First-principles data

pyrochlore Sn$_2$Ta$_2$O$_7$
functional: RPBE
formation energy: -2.05 eV atom⁻¹

full-Heusler Ru$_2$TiSi
functional: SCAN
lattice parameter a: 5.941 Å
experimental value: a = 5.96 Å (L2_1, powder, XRD Rietveld refinement)

Na$_7$Co$_2$O$_6$ (C2/c)
functional: optB88-vdW
remark: in its own antiferromagnetic order
net magnetization: 0.00 μ_B/atom

NbCo$_3$ (P6$_3$mc)
functional: BLYP
net magnetization: 0.56 μ_B/atom
experimental value: NbCo3 (C15, Fd-3m): saturation moment per atom = 0.128 μB

ScNi (Pm$\bar{3}$m)
functional: PET-OMATPES (a learned potential that was trained on r²SCAN), at its own relaxed structure and not DFT's
average volume per atom: 15.7 Å³ per atom
experimental value: volume = 15.94 Å³/atom (diffraction)

aluminate sodalite Ca$_4$Al$_6$WO$_{16}$ (I$\bar{4}$3m)
functional: PBE+D3
remark: D3 may have made this false
formation energy: -2.95 eV atom⁻¹

spinel Sn$_3$N$_4$, geometry optimized with r2SCAN
functional: RPA
B$_0$: 196 GPa
experimental value: bulk modulus = 149 GPa (γ, spinel, equation of state)

CoPt3 (Pm-3m)
functional: HSE06+D3
spin moment of cobalt: 2.48 μ_B
spin moment of platinum: 0.32 μ_B
experimental value: ordered moment = 1.64 μB (for Co, polarized neutron diffraction), ordered moment = 0.26 μB (L1_2 ordered, for Pt, bulk, chemically ordered, polarized neutron scattering)